First-principles data

Formula & Symmetry & System & Theory & Remark & Result & experiment \\
\hline
ordered Hf0.5Ti0.5O2 & #7 & - & PBE & - & a-axis lattice constant 4.885 Å; lattice parameter b 5.377 Å; cell length c 5.044 Å; crystallographic density D_x 7.306 g/cc; average nearest-neighbor distance 1.935 Å; conventional unit cell angle β 94.90 deg & Hf0.5Ti0.5O2 (Pbcn): density = 7.21 g/cm³ \\
beta-NaFeO2-type zinc germanium nitride & - & - & HSE06@PBE & - & calculated lowest direct band-gap energy E_dir 3.168 eV & band gap = 3.2 eV \\
double perovskite LiSr2ReO6 & Fm-3m & - & PBEsol & - & calculated lowest direct band-gap energy E_dir 1.864 eV & - \\
lanthanum yttrium oxide & #164 & +1.2% biaxial strain parallel to (0001) & HSE06@PBE & - & calculated band gap 5.68 eV & - \\
yttrium niobate & #13 & -0.75% biaxial strain parallel to (010) & PBE & - & largest O–ligand distance in the first coordination shell 1.976 Å; relative change in the (010) interplanar spacing 0.769 % & - \\
orthorhombic tridymite (silicon dioxide) & #20 & +1% biaxial strain parallel to (001) & PET-OMAD-S (machine-learned potential) & - & atomic volume 15.7 Å^3/atom & unstrained SiO2 (C2221): volume = 15.08 Å³/atom (diffraction) \\
Sn4C3Ge & R3m & +0.8% biaxial strain in the (0001) plane & rev-vdW-DF2 & - & atomic volume 19.2 Å^3/atom & - \\
HfPtS4 & #10 & - & LDA & - & calculated band gap 0.48 eV & - \\
cubic PbTiO3 & Pm-3m & at 16 GPa & HSEsol & - & calculated lowest direct band-gap energy E_dir 2.592 eV & - \\
Sr2TiFeO6 & Fm-3m & +3% uniaxial strain along [110] & r2SCAN & - & crystallographic density D_x 5.291 g/cc; average nearest-neighbor distance 2.078 Å; distance from oxygen to the closest atom in its first coordination shell 1.853 Å; largest O–ligand distance in the first coordination shell 1.976 Å; mean lateral strain ε_lat 0.308 % & - \\
Sr2TiNbO6 & #225 & - & PBE & - & DOS within ~0.2 eV of E_F 0.207 states/eV per atom & - \\
ordered Hf0.25Ti0.75Si & #47 & +1% biaxial strain parallel to (010) & PBEsol & - & atomic volume 14.9 Å^3/atom & - \\
Fe3Co2Mn & #164 & +0.5% biaxial strain parallel to (0001) & PBEsol & - & atomic volume 11.0 Å^3/atom & - \\
MgCd4ZnTe6 & #8 & -0.5% biaxial strain parallel to (001) & r2SCAN & - & largest Zn–ligand distance in the first coordination shell 2.703 Å & - \\
ZrTaC2 & #123 & - & r2SCAN & - & elastic constant C13 120.4 GPa; elastic constant C33 630.6 GPa; elastic constant C44 194.1 GPa; ν (Hill average) 0.202; longitudinal wave speed c_L in a polycrystal 7.408 km/s; shear sound speed (polycrystalline) 4.526 km/s & - \\
WS2 & - & sheet, +1% biaxial strain in its plane & PBE & - & average nearest-neighbor distance 2.427 Å; thickness d from the bottommost to the topmost atom 3.121 Å; distance from tungsten to the closest atom in its first coordination shell 2.427 Å; largest W–ligand distance in the first coordination shell 2.427 Å & - \\
hcp magnesium metal & #194 & under biaxial strain of +2% in the (0001) plane, other dimensions fixed & RPBE & - & DOS within ~0.2 eV of E_F 0.419 states/eV per atom; average electron speed at the Fermi level 9.919 10⁵ m/s & - \\
Fe2P-type barium chloride & - & - & PBE+D3(BJ) & without LO-TO splitting & highest optical phonon frequency at Γ 220 1/cm & - \\
WMoS2Se2 & #187 & uniaxial strain ε = -0.5% along [1-100] & LDA & - & calculated lowest direct band-gap energy E_dir 0.896 eV & WMoS2Se2 (alloy, P63/mmc): optical gap = 1.74 eV (nanostructure, UV-Vis absorbance) \\
InGaPBi & #156 & - & MACE-MPA-0 (machine-learned potential) & without LO-TO splitting & highest optical phonon frequency at Γ 283 1/cm & - \\
In2GeSiO7 & Cm & - & PBEsol & - & distance from oxygen to the closest atom in its first coordination shell 1.613 Å; largest O–ligand distance in the first coordination shell 1.761 Å & - \\
SbO2 & Fm-3m & on the lattice of BiO2 & PBEsol & - & average nearest-neighbor distance 2.355 Å; average Sb-site bond length (8 nearest neighbors) 2.355 Å & - \\
CuAlC2O6 & #148 & +1.5% biaxial strain parallel to (0001) & WC & - & calculated lowest direct band-gap energy E_dir 1.314 eV & - \\
K6MnTe4 & #186 & spin polarization neglected & PBEsol & - & E − E_FM (FM-initialized reference) 2670 meV per Mn atom & - \\
ordered PtGe0.5Si0.5 & #123 & - & PBE & - & atomic volume 15.4 Å^3/atom & - \\
HfPtSi & #216 & - & LDA & - & directional harmonic mean hole mass ⟨1/m_h*⟩⁻¹ 0.458 m_0; G_VRH 73.65 GPa; E_Hill 195.1 GPa; elastic constant C11 258.8 GPa; elastic constant C12 148.7 GPa & - \\
Mg3Mn4Al2 & #2 & - & PBE & - & magnetic moment 0.37 μB/atom & - \\
Li2ScTa & #25 & uniaxial strain ε = -0.75% along [100] & LDA & doubtful: the average over energy may be far from the value at the Fermi level itself, and can even change the other way & DOS within ~0.2 eV of E_F 0.746 states/eV per atom & - \\
Mn3S2Se & #119 & magnetic ordering: ferromagnetic & LAK & - & largest local magnetic moment (spin contribution) 4.492 μB & - \\
ordered HgSe0.5Te0.5 & #156 & - & Stillinger-Weber (force field) & - & G_VRH 16.06 GPa; E_Hill 43.20 GPa; elastic constant C11 68.78 GPa; elastic constant C12 36.81 GPa; elastic constant C13 33.33 GPa; elastic constant C33 72.71 GPa & - \\
Ag3Cu3Sn2 & #6 & uniaxial strain ε = +1.6% along [001] & PBEsol & - & atomic volume 16.2 Å^3/atom & - \\
phenacite-type germanium(IV) nitride & - & -1.5% biaxial strain parallel to (0001) & PBEsol & - & a-axis lattice constant 7.936 Å; cell length c 3.108 Å; crystallographic density D_x 5.367 g/cc; average nearest-neighbor distance 1.824 Å; distance from nitrogen to the closest atom in its first coordination shell 1.817 Å; largest N–ligand distance in the first coordination shell 1.834 Å & unstrained Ge3N4 (P63/m): a = 8.038, c = 3.074 Å (powder); unstrained Ge3N4 (rhombohedral, R-3): density = 5.29 g/cm³ (X-ray) \\